PbSnSSe (space group R3m) / PET-OMAD-S (machine-learned potential) / V/N: 26.0 A^3/atom
tetragonal NiAg3In8 (space group #89) / PBE / V/N: 22.2 A^3/atom
rhombohedral CsKZnS2O6 (space group #160) / PBEsol / V/N: 15.2 A^3/atom
In2NP (space group P3m1) / PBE / V/N: 21.0 A^3/atom
monoclinic In4Se3S (space group #12) / PBE+D3(BJ) / V/N: 28.8 A^3/atom
ZnSiO3 (space group Ibam) / PBEsol / V/N: 14.0 A^3/atom [experimental value: ZnSiO3 (C2/c): volume 11.05 Å³/atom (diffraction)]
SbAsP2 (space group P1) / PET-MAD-S 1.6+D3(BJ) (machine-learned potential) (remark: doubtful: it relaxed to a cell whose proportions differ from the given one's by over 8%) / V/N: 23.2 A^3/atom
monoclinic In2Ga4P3As3 (space group #8) / PBE / V/N: 24.0 A^3/atom